- Zn2AlBiO6 (R3), -3% biaxial strain in the (11-20) plane, other dimensions held: PBEsol strain energy 23.15 meV atom⁻¹, average in-plane stress (tensile positive) -12.23 GPa
- AlGa2N2As (P3m1): r²SCAN mean density of states in a window of roughly ±0.2 eV centred on E_F 0.086 states/eV per atom, polarization-averaged intraband plasma energy 2.537 eV, basal-plane Drude plasma energy ħω_p 2.834 eV, ρ × λ (directional average) 50.01 10⁻¹⁶ Ω m², bulk resistivity × MFP, basal plane 41.50 10⁻¹⁶ Ω m²
- ordered Si0.5Sn0.5 (P-6m2), +1.6% biaxial strain in the (0001) plane: GFN1-xTB (tight binding) strain energy 3.748 meV atom⁻¹, average in-plane stress (tensile positive) 1.551 GPa
- Ti2AlN (P63/mmc), +2.25% shear strain between [0001] and [11-20]: r²SCAN calculated energy band gap 0.00 eV [experiment: unstrained Ti2AlN (MAX phase, P63/mmc): band gap 0 eV (a metal, no gap)]
- In2CuAgSe4 (I-4), +3% shear strain between [001] and [100]: HISS calculated minimum direct band gap 1.310 eV, strain energy 2.119 meV atom⁻¹, τ 0.868 GPa [experiment: In2CuAgSe4 (alloy, I-42d): band gap 1.14 eV (film, optical absorption)]
- rhombohedral tetraaluminium tricarbide, +1% uniaxial strain along [11-20]: HSE06 calculated minimum direct band gap 2.899 eV
- AlCuSeS (Cm): PBEsol bulk elastic modulus 76 GPa
- Sc2La4O9 (Cm): HSE06 (remark: doubtful: the cell and its end members may not have kept one structure) enthalpy of mixing ΔH_mix from the C2/m end members Sc2O3 and La2O3 51.63 meV atom⁻¹
- AcAgOSe (P4/nmm), +0.5% biaxial strain in the (110) plane: PBEsol cell volume per atom 20.5 Å³ per atom
- InZn2MgCa (I-4m2): PBEsol calculated energy band gap 0.00 eV
- ordered Zn0.5Cd0.5Te (Pmc21): HSE06 calculated energy band gap 1.77 eV
- Cd3HgS2Se2 (R3m), +1% biaxial strain in the (10-10) plane: r2SCANh calculated energy band gap 1.08 eV
- TaNi2PO7 (Cm): MACE-MPA-0 (machine-learned potential) (remark: not the ground state) lowest zone-center optical phonon frequency (negative if imaginary) 87.36 cm⁻¹
- Ga2InPAs2 (Cm): r²SCAN (remark: without LO-TO splitting) maximum zone-center phonon frequency (no LO-TO splitting) 352 cm⁻¹
- MoWHfTa (F-43m): PBEsol bulk elastic modulus 217 GPa
- CuCs4Br3 (Cmmm): PET-MAD-S 1.6+D3(BJ) (machine-learned potential) G_H 5.21 GPa, aggregate Young's modulus Y (VRH) 13.44 GPa, highest zone-center phonon frequency of the computed cell 80.15 cm⁻¹, Poisson's ratio (Voigt–Reuss–Hill average) 0.289, polycrystalline longitudinal sound velocity 2.192 km/s, polycrystalline transverse sound velocity 1.195 km/s
- Ru2Ni3Ag (P4/mmm): PBEsol mean density of states in a window of roughly ±0.2 eV centred on E_F 1.340 states/eV per atom, G_H 102.5 GPa, aggregate Young's modulus Y (VRH) 267.2 GPa, C11 391.9 GPa, C12 140.8 GPa, C13 176.4 GPa
- Cu3InY2O6 (C2/m): PBEsol G_H 33.05 GPa, aggregate Young's modulus Y (VRH) 91.30 GPa, highest zone-center phonon frequency of the computed cell 665.2 cm⁻¹, enthalpy of mixing ΔH_mix from the R-3m end members YCuO2 and InCuO2 24.21 meV atom⁻¹, Poisson's ratio (Voigt–Reuss–Hill average) 0.381, polycrystalline longitudinal sound velocity 5.607 km/s
- Cs2H2SSe (Pm): r²SCAN ΔH_f -0.89 eV/atom
- ordered PbSe0.6Te0.4 (Immm), at 2 GPa: MACE-MPA-0 (machine-learned potential) cell volume per atom 31.0 Å³ per atom
- W4VTa3 (Cmmm): PET-MAD-S 1.6 (machine-learned potential) G_H 63.54 GPa, aggregate Young's modulus Y (VRH) 172.2 GPa, Poisson's ratio (Voigt–Reuss–Hill average) 0.355, polycrystalline longitudinal sound velocity 4.088 km/s, polycrystalline transverse sound velocity 1.939 km/s, Debye temperature Θ_D from the average sound velocity 256.0 K
- AlInCuLiTe2S2 (P1): revPBE0 calculated energy band gap 2.96 eV
- NbLaMg2O6 (R3): r2SCAN+D3(BJ) (remark: doubtful: it includes the strain energy of another functional's geometry) ΔH_f -3.19 eV/atom
- CuInSe2 (P-4m2), -3% biaxial strain in the (001) plane: PBEsol strain energy 9.476 meV atom⁻¹, average in-plane stress (tensile positive) -2.107 GPa